DFT-r2SCAN gives YRu2Si2 in I4/mmm a formation energy of -0.98 eV per atom.
DFT-PBEsol predicts that Ag in Fm-3m has a volume of 16.7 Å³ per atom. Measurements on Ag (Fm-3m) find a volume of 17.05 Å³/atom (293 K, diffraction).